DFT results

With DFT (r2SCAN), we obtain for cubic NaWO₃ in Im-3 a volume of 11.5 Å³ per atom. Measurements on NaWO3 (Pm-3m) find a volume of 11.41 Å³/atom (diffraction).

With DFT (r2SCAN), we obtain for monoclinic KLaNb₄O₁₂ in Pm a volume of 13.8 Å³ per atom.

With DFT (r2SCAN), we obtain for trigonal ThC₄ in P-3m1 a volume of 13.8 Å³ per atom.

With r2SCAN+D4, we obtain for SbSeI in C2/m a volume of 32.8 Å³ per atom. When SbSeI (Pnma) is measured, the volume is 31.15 Å³/atom (diffraction).

Calculations on trigonal Ru₂H in P-31m with DFT (r2SCAN) yield a volume of 9.7 Å³ per atom.

Calculations on tetragonal Cs₂SrSnBr₆ in I4/m with r2SCAN+rVV10 yield a volume of 39.1 Å³ per atom.

With DFT (r2SCAN), we obtain for hexagonal RbHg₃ in P6₃/mmc a volume of 33.1 Å³ per atom.

With r2SCAN+rVV10, we obtain for CaPb3Br8 in R-3m a volume of 34.4 Å³ per atom.

Calculations on ThIrB4 in I4/mmm with DFT (r2SCAN) yield a volume of 11.4 Å³ per atom.

Calculations on tetragonal Sr₂ZnO₂Cl₂ in I4/mmm with r2SCAN+rVV10 yield a volume of 17.7 Å³ per atom.

Calculations on tetragonal ordered K₀.₅Na₀.₅MgF₃ in I4mm with DFT (r2SCAN) yield a volume of 12.2 Å³ per atom.

Calculations on LiTaPd2 in I4/mmm with DFT (PBEsol) yield a volume of 14.5 Å³ per atom.